Simulation summary

r2SCAN+rVV10 run on MgNPS2 (P2_1/c, #14) finished: calculated least direct gap = 3.57 eV
HSE run on Al2Ga2In2Mn3Te12 (Pmm2, #25) finished: calculated least direct gap = 1.16 eV
HSE run on As4CdMgSi2 (I-4, #82) finished: calculated least direct gap = 1.91 eV, density = 4.32 g/cm³, energy above competing phases = -2 meV/atom
HSE run on KCaCl3F18 (P3) finished: calculated least direct gap = 4.76 eV
HSE run on FO4Rh3 (Cm, #8) finished: calculated least direct gap = 2.40 eV
HSE run on CaMn2P2 (I4/mmm, #139) finished: calculated least direct gap = 1.20 eV
HSE run on Ca2PbTe3 (Immm, #71) finished: calculated least direct gap = 2.19 eV
HSE run on terbium ruthenate pyrochlore (remark: 4f levels left out) finished: calculated least direct gap = 1.78 eV, calculated band gap with spin-orbit coupling = 1.57 eV
r2SCAN+U run on F7Mn2Mo (C2, #5) finished: calculated least direct gap = 3.96 eV, calculated band gap with spin-orbit coupling = 3.92 eV
r2SCAN+U+rVV10 run on BiCoMn2O6 (P21/m) finished: calculated least direct gap = 0.54 eV
r2SCANh run on CuCdO2 (C2/m) finished: calculated least direct gap = 1.97 eV, density = 7.31 g/cm³, energy above competing phases = 50 meV/atom
r2SCAN+rVV10 run on Mg3O5Se (P-1, #2) finished: calculated least direct gap = 3.84 eV
HSE run on SiO2 (silicon dioxide) (C2/m, #12) finished: calculated least direct gap = 7.65 eV [expt.: SiO2 (P42/mnm): optical gap 8.75 eV (single crystal, 290 K, optical absorption threshold)]
r²SCAN run on MgMoO4 (Cmcm), no spin finished: calculated least direct gap = 4.37 eV [expt.: MgMoO4 (C2/m): band gap 4.97 eV (single crystal, optical absorption edge)]
r2SCANh run on O6SrTa3 (Immm, #71) finished: calculated least direct gap = 0.44 eV, density = 9.73 g/cm³
HSE run on Gd3In5S12 (P3m1, #156) finished: calculated least direct gap = 1.74 eV